Q: What does PBEsol give for ordered AgTa0.5Nb0.5O3 (R-3)?
A: The volume per atom is 12 Å³ per atom.

Task: estimate the PBE+D3(BJ) result for rock-salt LiBr (at 1 GPa).
Answer: volume per atom 19 Å³ per atom
When LiBr (Fm-3m) at ambient pressure is measured, the volume is 20.81 Å³/atom (diffraction).

Q: What does LDA give for HfTi3Si4 (Pmma)?
A: The volume per atom is 15 Å³ per atom.

Task: estimate the LDA result for MgZn2O3 (Cm) (Cm order with 50% unlike pairs).
Answer: volume per atom 11 Å³ per atom

Q: What does PBEsol give for Pt5AgCu3Al3 (P2/m)?
A: The volume per atom is 14 Å³ per atom.

Q: What does PET-MAD-S 1.6 (machine-learned potential) give for ilmenite-type MgTiO3?
A: The volume per atom is 10 Å³ per atom.
When it is measured, the volume is 10.25 Å³/atom (diffraction).

Task: estimate the PBE result for InNiPdSn (P3m1).
Answer: volume per atom 21 Å³ per atom

Task: estimate the rVV10 result for SnPBr (P3m1).
Answer: volume per atom 28 Å³ per atom

Task: estimate the PBE result for OsFeSb3As (Pm) (-3% uniaxial strain along [010]).
Answer: volume per atom 20 Å³ per atom

Q: What does rev-vdW-DF2 give for SnGeO2 (P4/nmm) (+0.8% biaxial strain in the (001) plane)?
A: The volume per atom is 16 Å³ per atom.

Task: estimate the PET-OMAD-S (machine-learned potential) result for wurtzite ZnS (P6_3mc) (-1.5% uniaxial strain along [1-100]).
Answer: volume per atom 19 Å³ per atom
As measured, unstrained ZnS (P63mc) has a volume of 19.81 Å³/atom (diffraction).

Q: What does PBE give for Hf2ZrCN2 (I4/mmm) (-2.4% biaxial strain in the (001) plane)?
A: The volume per atom is 12 Å³ per atom.